Computed values

When tetragonal C2 N2 Zn1 (space group I4̄2d, tetragonal) (pressure: 12 GPa) is calculated with PET-OMat-S+D3(BJ) (machine-learned potential), the mean atomic volume is 12.5 Å3/atom.
We ran MACE-MPA-0 (machine-learned potential) on tetragonal Ca2 Hg1 Mg1 Sb4 (space group I4̄m2, tetragonal) and found that its mean atomic volume is 27.8 Å3/atom.
When monoclinic Al7 Ir4 Ni1 Rh2 (space group C2/m, monoclinic) is calculated with PET-OMat-S (machine-learned potential), the mean atomic volume is 13.5 Å3/atom.
We ran r²SCAN on rhombohedral Mn1 S2 Te1 (space group R3̄m, rhombohedral) (+1% (0001) biaxial strain) (remark: doubtful) and found that its mean atomic volume is 22.5 Å3/atom.
When orthorhombic Ag3 La4 Rh1 (space group Pmm2, orthorhombic) (-0.75% (100) biaxial strain) is calculated with r²SCAN, the mean atomic volume is 27.5 Å3/atom.
Experiment gives unstrained Ag (Fm-3m) a volume of 16.87 Å³/atom (diffraction). We ran r²SCAN on cubic elemental silver (space group Fm3̄m, cubic) (+0.75% (110) biaxial strain) and found that its mean atomic volume is 17.4 Å3/atom.
We ran HSE on hexagonal Ga1 In1 S3 (space group P6₁, hexagonal) and found that its mean atomic volume is 24.1 Å3/atom.
When trigonal Ca1 Cu2 Sn2 Y1 (space group P3̄m1, trigonal) is calculated with PET-MAD-S 1.6 (machine-learned potential), the mean atomic volume is 22.6 Å3/atom.
In experiments on AgGaS2 (I-42d), the volume is 21.15 Å³/atom (diffraction). We ran PET-OMat-S (machine-learned potential) on trigonal AGS (space group P3m1, trigonal) and found that its mean atomic volume is 19.5 Å3/atom.
We ran HSE on Ca2MoO5 (space group C2) (-2.25% biaxial strain in the (001) plane) and found that its mean atomic volume is 14.7 Å3/atom.
We ran PET-MAD-S 1.6 (machine-learned potential) on trigonal As4 Ca1 Zn5 (space group P3̄m1, trigonal) and found that its mean atomic volume is 19.6 Å3/atom.
When LaC2 (I4/mmm) is measured, the volume is 16.95 Å³/atom (diffraction). We ran HSE12s on monoclinic lanthanum dicarbide (space group C2/c, monoclinic) and found that its mean atomic volume is 17.1 Å3/atom.
When hexagonal Cs2 Nb1 S4 V1 (space group P6̄m2, hexagonal) is calculated with SevenNet-0 (machine-learned potential), the mean atomic volume is 22.5 Å3/atom.
When tetragonal Ca2 Ge1 Si1 Sr2 (space group P4̄m2, tetragonal) is calculated with PBEsol+D3, the mean atomic volume is 32.2 Å3/atom.
We ran rev-vdW-DF2 on ZrSn2PtS8 (space group P3m1) (+1% uniaxial strain along [1-100]) and found that its mean atomic volume is 21.7 Å3/atom.
When orthorhombic Mo5 Ti3 (space group Imm2, orthorhombic) is calculated with HSE, the mean atomic volume is 15.6 Å3/atom.